C12H12Cl2CuN4O10 (P-1): theory against experiment

### Volume
| source | value | notes |
|---|---|---|
| r²SCAN+rVV10 | 10.31 Å³/atom | calculated |
| measured | 11.15 Å³/atom | 293 K, diffraction |